ZnMoTeO6 (space group P21212) by DFT-HSE06 → calculated VBM–CBM gap 4.22 eV
hafnium carbodiimide (space group Pbcn) by G0W0 with spin-orbit coupling → calculated VBM–CBM gap 4.65 eV
aluminum monoselenide (space group R3m) by HSE06+D3 → calculated VBM–CBM gap 1.70 eV
Gd4O4Se3 (space group Amm2) by DFT-HSE06 → calculated VBM–CBM gap 2.06 eV; vs observed: Gd4O4Se3 (C2/m): band gap 1.46 eV (powder, diffuse reflectance)
SrZnO2 (space group Pnma) by DFT-HSE06 → calculated VBM–CBM gap 3.89 eV; vs observed: SrZnO2 (Pnma): band gap 3.95 eV (nanostructure, optical absorption edge)
Ga4GeSb2Te (space group I-42m) by G0W0 with spin-orbit coupling → calculated VBM–CBM gap 0.72 eV
CaAgAs (space group P-62m) by DFT-HSE06 → calculated VBM–CBM gap 0.00 eV
chalcopyrite-type zinc silicon phosphide by DD-r²SCANH with spin-orbit coupling → calculated VBM–CBM gap 2.06 eV; vs observed: band gap 2.15 eV (chalcopyrite, single crystal, 77 K, pseudodirect, lowest of three valence bands, polarized optical absorption)
LiSr2Fe2N3 (space group C2/c) by DFT-r2SCAN → calculated VBM–CBM gap 0.68 eV
trigonal lanthanum scandium borate by r²SCAN+U → calculated VBM–CBM gap 4.89 eV
tantalum pentoxide (space group Pmmn) by r²SCANh → calculated VBM–CBM gap 3.71 eV; vs observed: Ta2O5 (phase not stated): band gap 4.2 eV (300 K)
CuInSeS (space group I212121) by DD-RSH-CAM with spin-orbit coupling → calculated VBM–CBM gap 1.29 eV; vs observed: CuInSeS (alloy, I-42d): band gap 1.2 eV
Nd4O4Se3 (space group Amm2), start: r²SCAN by GW (G₀W₀@r²SCAN) (remark: 4f levels left out) → calculated VBM–CBM gap 2.50 eV; vs observed: band gap 1.9 eV (powder, diffuse reflectance)
Y2Ga3Ge (space group Pmm2) by DFT-r2SCAN → calculated VBM–CBM gap 0.00 eV
CuAlTe2 (space group I-42d) by HSEsol → calculated VBM–CBM gap 2.24 eV; vs observed: band gap 2.06 eV (chalcopyrite, 300 K)
pyrochlore cadmium pyrotantalate by DFT-HSE06 → calculated VBM–CBM gap 3.65 eV; vs observed: band gap 3.35 eV
SrSiTeO6 (space group P312) by DFT-HSE06 → calculated VBM–CBM gap 5.57 eV
ScNi2In2 (space group P-3m1) by r²SCAN+rVV10 → calculated VBM–CBM gap 0.00 eV
Ca2LaSbO6 (space group P21/c) by DD-r²SCANH with spin-orbit coupling → calculated VBM–CBM gap 6.62 eV
Al3O3N (space group R-3m) by DFT-HSE06 → calculated VBM–CBM gap 5.86 eV
ordered SrZr0.75Ti0.25O3 (space group P-1) by DD-r²SCANH with spin-orbit coupling → calculated VBM–CBM gap 5.08 eV
Rb2InGe4As7 (space group Cm) by DFT-HSE06 → calculated VBM–CBM gap 0.84 eV
Ge2Te3 (space group C2/c) by DFT-r2SCAN → calculated VBM–CBM gap 1.09 eV
langbeinite-type Na2Mg2(SO4)3 by DFT-HSE06 → calculated VBM–CBM gap 6.94 eV
HfTe (space group P4/nmm) by optB86b-vdW → calculated VBM–CBM gap 0.00 eV
wurtzite-derived Zn2PN3 by DFT-HSE06 → calculated VBM–CBM gap 4.06 eV; vs observed: optical gap 3.7 eV (at an unstated temperature, by diffuse reflectance spectroscopy, on a powder)
GaAlO3 (space group R-3) by DFT-r2SCAN → calculated VBM–CBM gap 4.98 eV; vs observed: GaAlO3 (alloy, R-3c): band gap 6.45 eV (film, XPS energy-loss onset)
TiV2O4 (space group Fd-3m) by DFT-HSE06 → calculated VBM–CBM gap 1.95 eV
Te2SO7 (space group Pmn21) by r²SCAN+rVV10 → calculated VBM–CBM gap 4.07 eV
Cu2ZnSiSeS3 (space group P1) by an optimally tuned hybrid with spin-orbit coupling → calculated VBM–CBM gap 2.93 eV
Sc3Ru2Au (space group P-3m1) by DFT-r2SCAN → calculated VBM–CBM gap 0.00 eV
MnCoAl2 (space group Fm-3m), no spin by DFT-r2SCAN → calculated VBM–CBM gap 0.00 eV